{"compound": "cubic Ca3PI3", "space_group": "#214", "method": "an estimate of Ce³⁺'s light (PBEsol ΔSCF and a learned potential's force constants, scaled to measurement)", "estimated energy of Ce³⁺'s 5d-4f emission [eV]": 2.41}
{"compound": "monoclinic Y2ZrO5", "space_group": "#14", "method": "an estimate of Ce³⁺'s light (PBEsol ΔSCF and a learned potential's force constants, scaled to measurement)", "estimated energy of Ce³⁺'s 5d-4f emission [eV]": 2.66}